Computed values

formula & space group & system & experiment & functional & remark & result \\
\hline
rhombohedral Os2InZn4Ga & R-3m & - & - & PET-MAD-S 1.6 (machine-learned potential) & - & energy of formation 0.3 eV per atom \\
tetragonal Ni6MgAlC2 & P4/mmm & biaxial ε∥ = -1.5%, (001) plane & - & PBE & - & volume 11 Å³ per atom \\
tetragonal La3Ti2N3O4 & I-4m2 & uniaxially strained by +1% along [110] & - & PBE & - & mean transverse strain -0.275 % \\
rhombohedral Tl3AsS3 & R3m & biaxial ε∥ = -1%, (11-20) plane & - & PBEsol & - & calculated band gap 0.7 eV \\
cubic PbTiO3 & - & - & - & PBE & - & calculated smallest direct gap 1.646 eV \\
orthorhombic Au4In7Bi & Amm2 & - & - & RPBE & - & energy of formation -0.2 eV per atom \\
TiMoN & I-4m2 & -0.8% biaxial strain in the (001) plane & - & r2SCAN & - & calculated band gap 0.0 eV \\
tetragonal Sr5Si3 & I4/mcm & - & volume = 32.17 Å³/atom (298 K, diffraction) & r2SCAN & - & volume 32 Å³ per atom \\
AlBN2 & P3m1 & - & - & SevenNet-l3i5 (machine-learned potential) & - & volume 8 Å³ per atom \\
monoclinic SnSiO4 & C2 & ε = +1.6% along [010], all other strain components zero & - & PBEsol & - & energy relative to the unstrained cell 0.247 meV/atom; uniaxial stress, positive in tension 0.603 GPa \\
monoclinic Cu2OS & P21/m & - & - & PBEsol & - & density of states within about 0.4 eV of the Fermi level 0.506 states/eV per atom \\
trigonal V6SbN2 & P312 & - & - & PET-OMAD-S (machine-learned potential) & - & elastic constant C11 209.4 GPa; elastic constant C12 209.0 GPa; elastic constant C13 151.7 GPa; elastic constant C33 302.0 GPa; elastic constant C44 82.23 GPa \\
cubic Dy3Fe6Ga2 & Im-3m & - & - & PBE & - & lattice constant a 8.971 Å \\
BiSbSeTe2 & - & nanosheet, uniaxially strained in-plane by +1.6%, normal to a shortest lattice vector & - & HSE06@PBE & doubtful & electron affinity 4.5 eV \\
GeBiSbTe4 & - & nanosheet, +2% in-plane uniaxial strain perpendicular to the shortest lattice vector, other dimensions fixed & - & HSE06 & doubtful & electron affinity 5.1 eV \\
tetragonal HgCdSeTe & I-4m2 & - & - & PET-OMat-S (machine-learned potential) & - & volume 33 Å³ per atom \\
monoclinic WMo6C7 & Cm & (100) in-plane biaxial strain of +2%, no out-of-plane cell relaxation & - & PBE & - & calculated band gap 0.0 eV \\
cubic WMn2Al & Fm-3m & - & - & PW91 & - & density of states within about 0.2 eV of the Fermi level 0.786 states/eV per atom; mean Fermi velocity 2.287 10⁵ m/s; spin polarisation near the Fermi level -66.36 %; largest spin moment on one atom 0.538 μB \\
Sr2BiNbO6 & Pmm2 & - & - & r2SCAN+rVV10 & doubtful & mean electron mass 1.78 electron masses \\
hexagonal RhSn & P63/mmc & - & RhSn (P213): volume = 16.90 Å³/atom (diffraction) & r2SCAN & - & volume 19 Å³ per atom \\
ZrS2 & P-3m1 & - & - & PET-MAD-S 1.6+D3(BJ) (machine-learned potential) & - & energy relative to the P42/nmc structure -228.2 meV/atom \\
orthorhombic WMo2Si6 & C222 & biaxial ε∥ = +0.5%, (010) plane & - & PBEsol & - & energy relative to the unstrained cell 1.026 meV/atom; mean in-plane stress, positive in tension 2.580 GPa \\
orthorhombic GeSiCSn & Pmn21 & uniaxially strained by -1% along [001] & - & PBEsol & - & lattice constant a 3.740 Å; lattice constant b 7.423 Å; lattice constant c 5.219 Å; density 5.306 g/cm³; mean distance to the nearest neighbour 2.077 Å; shortest distance from C to its first shell of neighbours 1.877 Å \\
orthorhombic Ti2TaCu6Pt3 & Pmm2 & - & - & EAM (force field) & doubtful: it relaxed to a cell whose proportions differ from the given one's by over 8% & lowest optical phonon at the zone centre (negative if imaginary) 61.99 cm⁻¹ \\